DFT results

Q: What does GGA-PBE give for PbSnP2 (R3m, no. 160)?
A: The calculated smallest direct gap is 0.822 eV.

Q: What does PBE0 give for LiNbO3-type ZnTiO3 (R3c, no. 161)?
A: The calculated smallest direct gap is 5.247 eV.
In the lab, ZnTiO3 (R-3) shows a band gap of 3.06 eV.

Q: What does HSE06@PBE give for a free-standing 2D crystal of AlGa5Se6?
A: The calculated smallest direct gap is 2.803 eV.

Q: What does HSE06@PBE give for Ag2ZnGeS4 (I-4, no. 82) (+1.5% isotropic strain within the (001) plane)?
A: The calculated smallest direct gap is 2.055 eV.
When unstrained Ag2ZnGeS4 (tetragonal, I-42m) is measured, the band gap is 2.5 eV.

Task: estimate the r²SCAN result for Sr2HfPbO6 (P4/mmm, no. 123).
Answer: calculated smallest direct gap 1.808 eV

Q: What does LDA give for Li3SbO4 (I4/mmm)?
A: The calculated smallest direct gap is 2.244 eV.

Task: estimate the GGA-PBEsol result for TaNbO5 (Pmm2) (+3.6% shear strain between [100] and [010]).
Answer: calculated smallest direct gap 2.578 eV

Task: estimate the HSE06@PBE result for tetragonal ZrO2 ([001]–[100] shear strain: +1.5%).
Answer: calculated smallest direct gap 6.150 eV
When ZrO2 (tetragonal, P42/nmc) is measured, the smallest direct gap is 5.87 eV (film, nanostructure, 5 nm layers in Al2O3 nanolaminate, Al2O3 absorption subtracted, optical transmission and reflection).

Q: What does rev-vdW-DF2 give for Hf3SnS8 (P-3m1, no. 164)?
A: The calculated smallest direct gap is 1.689 eV.

Task: estimate the PBE0@PBE result for B2AlP2As (P3m1, no. 156).
Answer: calculated smallest direct gap 3.087 eV

Q: What does GGA-PBEsol give for Cu2O (Pn-3m, no. 224)?
A: The calculated smallest direct gap is 0.594 eV.
As measured, Cu2O (Pn-3m) has a band gap of 2.17 eV (300 K, direct).

Task: estimate the PBE0@PBE result for InGa4AlN6 (P3m1, no. 156) (ε_[0001] = -3%, uniaxial).
Answer: calculated smallest direct gap 3.135 eV

Task: estimate the GGA-PBEsol result for ordered Ba0.8Ca0.2O (I4/mmm, no. 139).
Answer: calculated smallest direct gap 2.201 eV

Task: estimate the HSE result for MgSnN2 (P3m1, no. 156) (under an applied pressure of 10 GPa).
Answer: calculated smallest direct gap 1.057 eV
In the lab, MgSnN2 (alloy, Fm-3m) at ambient pressure shows a band gap of 2.3 eV.

Q: What does GGA-PBEsol give for Sc6GaN7 (Immm) (+1% biaxial strain in the (100) plane)?
A: The calculated smallest direct gap is 0.403 eV.

Q: What does HSE03 give for KLiTe (P4/nmm, no. 129) ((001) in-plane biaxial strain of +2%, no out-of-plane cell relaxation)?
A: The calculated smallest direct gap is 2.889 eV.